According to BEEF-vdW, ScMnCl5 (C2/c) (spins parallel) has an average volume per atom of 28.8 Å3/atom.
At the N12 level, vacancy-ordered double perovskite Cs2TeI6 shows an average volume per atom of 47.2 Å3/atom.
At the LDA+U level, MgVPO6 (Cm) shows an average volume per atom of 11.0 Å3/atom.
According to DFT-PBEsol, Mo3Pt4Co (Cmm2) has an average volume per atom of 14.5 Å3/atom.
According to DFT (LDA), Fe5CoRh2 (I4/mmm) (-0.75% isotropic strain within the (001) plane) has an average volume per atom of 11.6 Å3/atom.
According to DFT-r2SCAN, Sc2Hg3Sb4 (P-43m) has an average volume per atom of 31.9 Å3/atom.
At the DFT-HSE06 level, YRu (R-3m) shows an average volume per atom of 20.2 Å3/atom.
According to MS1, Al2Cu (P-3m1) has an average volume per atom of 14.5 Å3/atom. Experimentally, Al2Cu (I4/mcm) has a volume of 14.96 Å³/atom (diffraction).
At the r2SCAN+rVV10 level, Sn2HfSiO6 (R3) shows an average volume per atom of 15.1 Å3/atom.
At the DFT-PBEsol level, Pt2CuAl4 (R-3m) shows an average volume per atom of 15.1 Å3/atom.
According to DFT-PBEsol, NbMo (Pm-3m) has an average volume per atom of 16.3 Å3/atom.
At the DFT-PBEsol level, TaC (P63/mmc) (initially NiAs-type) shows an average volume per atom of 11.5 Å3/atom. Measurements on TaC (Fm-3m) find a volume of 11.04 Å³/atom (diffraction).
According to DFT-PBEsol, BaFeN3 (Pmc21) has an average volume per atom of 16.7 Å3/atom.
According to rigid-ion Morse (force field), tetragonal perovskite SrSnO3 (under 6 GPa) has an average volume per atom of 12.9 Å3/atom. When SrSnO3 (Pnma) at ambient pressure is measured, the volume is 13.13 Å³/atom (diffraction).
According to DFT-PBEsol, WTa2 (P-1) has an average volume per atom of 16.9 Å3/atom.
According to PET-OMat-S (machine-learned potential), Sn2CrTe2F2 (P-4m2) (remark: not the ground state) has an average volume per atom of 23.1 Å3/atom.
At the r2SCAN+rVV10 level, Ti3NbMn4 (Fmmm) shows an average volume per atom of 13.2 Å3/atom.
At the r2SCAN+D3(BJ)-ATM level, C8H8N4O2 (P21/c) (under 2 GPa) shows an average volume per atom of 8.0 Å3/atom. In the lab, C8H8N4O2 (P21/c) at ambient pressure shows a volume of 8.95 Å³/atom (100 K, diffraction).
At the HSE06+D3 level, SrBi2O4 (R-3m) shows an average volume per atom of 19.5 Å3/atom.
According to rVV10, HfSeTe (Immm) (at 4.5 GPa) has an average volume per atom of 31.6 Å3/atom.
At the rev-vdW-DF2 level, NaPb2F5 (I4/mmm) shows an average volume per atom of 17.4 Å3/atom.
According to PET-MAD-S 1.6 (machine-learned potential), Li2CdSiS3Te (Cm) has an average volume per atom of 22.7 Å3/atom.
At the DFT-PBEsol level, KNaLiAu3P2 (R3m) shows an average volume per atom of 21.7 Å3/atom.
At the r2SCAN+D3(BJ) level, Zr2SSe3 (Pmm2) shows an average volume per atom of 24.9 Å3/atom.
At the SOGGA level, TiAg2Al (Fm-3m) shows an average volume per atom of 16.0 Å3/atom.
At the rSCAN level, SnZrO3 (P4mm) (+0.5% uniaxial strain parallel to [110]) shows an average volume per atom of 14.4 Å3/atom.
At the PET-OMAD-S+D3(BJ) (machine-learned potential) level, C4H8N2OS (P21/c) (remark: doubtful: it relaxed to a cell whose proportions differ from the given one's by over 8%) shows an average volume per atom of 9.1 Å3/atom. Experimentally, it has a volume of 10.29 Å³/atom (298 K, diffraction).
According to DFT-r2SCAN, HfW4Si3C8 (P3m1) (+1.5% biaxial strain in the (0001) plane) has an average volume per atom of 12.5 Å3/atom.
At the LAK level, PtCu2Al3 (P-3m1) shows an average volume per atom of 13.7 Å3/atom.
According to DFT-PBEsol, Ba2Sr2Zn (I4/mmm) has an average volume per atom of 44.8 Å3/atom.
At the SOGGA11 level, TaTi2Si2C5 (P3m1) shows an average volume per atom of 12.3 Å3/atom.
At the DFT-HSE06 level, BeCu2ZrS4 (Fmm2) shows an average volume per atom of 18.6 Å3/atom.